{"formula": "CePt", "sg": "Cmcm", "xc": "PBE", "Ce spin moment [Bohr magnetons]": 0.51}
{"formula": "CeMoO4Cl", "sg": "Pc", "xc": "PBE+U", "Ce spin moment [Bohr magnetons]": 0.21, "Mo spin moment [Bohr magnetons]": 0.40}
{"formula": "CeRhAs", "sg": "Pnma", "xc": "PBEsol", "Ce spin moment [Bohr magnetons]": 0.00}
{"formula": "tetragonal cerium dicarbide", "sg": "I4/mmm", "xc": "r²SCAN+D3", "Ce spin moment [Bohr magnetons]": 0.70, "observed": "ordered moment 1.74 μB (tetragonal, for Ce, 4.2 K)"}
{"formula": "CeTe3", "sg": "Cmcm", "xc": "r²SCAN+rVV10", "Ce spin moment [Bohr magnetons]": 0.94}
{"formula": "CeRhIn5", "sg": "P4/mmm", "xc": "PBE", "Ce spin moment [Bohr magnetons]": 0.70, "observed": "ordered moment 0.75 μB (for Ce)"}
{"formula": "Ce3Ga3Ge2O10S3", "sg": "P-62c", "xc": "PBE+D3", "Ce spin moment [Bohr magnetons]": 0.92}
{"formula": "CsCeCdSe3", "sg": "Cmcm", "xc": "r²SCAN+rVV10", "Ce spin moment [Bohr magnetons]": 1.02}
{"formula": "skutterudite CeFe4P12", "xc": "PBEsol", "Ce spin moment [Bohr magnetons]": 0.00}
{"formula": "CeCu2Si2", "sg": "I4/mmm", "xc": "revPBE", "Ce spin moment [Bohr magnetons]": 0.43, "observed": "ordered moment 0.1 μB (ThCr2Si2 type, for Ce, A-type, slight Si excess, spin-density wave, approximate)"}
{"formula": "CePt2", "sg": "Fd-3m", "xc": "optB88-vdW", "Ce spin moment [Bohr magnetons]": 0.78}
{"formula": "CeIn3", "sg": "Pm-3m", "xc": "HSE06", "Ce spin moment [Bohr magnetons]": 1.02, "observed": "ordered moment 0.5 μB (for Ce)"}
{"formula": "filled skutterudite CeOs4P12", "xc": "LAK", "Ce spin moment [Bohr magnetons]": 0.74}
{"formula": "CeNiC2", "sg": "Amm2", "xc": "BLYP", "Ce spin moment [Bohr magnetons]": 0.68, "observed": "ordered moment 0.25 μB (orthorhombic CeNiC2 type, for Ce, neutron diffraction)"}
{"formula": "Ce15B8N25", "sg": "R-3c", "xc": "revPBE+D3", "Ce spin moment [Bohr magnetons]": 0.09}
{"formula": "cerium tetraboride", "sg": "P4/mbm", "xc": "r²SCAN+D3", "Ce spin moment [Bohr magnetons]": 0.12}
{"formula": "Ce3Pd3Bi4", "sg": "I-43d", "xc": "HSE06", "Ce spin moment [Bohr magnetons]": 1.01}
{"formula": "CeRu2Si2", "sg": "I4/mmm", "xc": "OFR2", "Ce spin moment [Bohr magnetons]": 0.00}
{"formula": "CeRu4P12", "sg": "Im-3", "xc": "vdW-DF-cx", "Ce spin moment [Bohr magnetons]": 0.00}
{"formula": "cerium dialuminide", "sg": "Fd-3m", "xc": "PBEsol", "Ce spin moment [Bohr magnetons]": 0.65, "observed": "ordered moment 0.53 μB (for Ce)"}
{"formula": "NaCeP2Se6", "sg": "P21/c", "xc": "PBE+D3", "Ce spin moment [Bohr magnetons]": 0.98}
{"formula": "cerium hexaboride", "sg": "Pm-3m", "xc": "vdW-DF-cx", "Ce spin moment [Bohr magnetons]": 0.67, "observed": "ordered moment 0.7 μB (CaB6 type, for Ce, 1.3 K)"}
{"formula": "Tl2CeP2S7", "sg": "P21/c", "xc": "r²SCAN0", "Ce spin moment [Bohr magnetons]": 0.99}
{"formula": "CeNi2Al3", "sg": "P6/mmm", "xc": "r²SCAN0", "Ce spin moment [Bohr magnetons]": 0.99}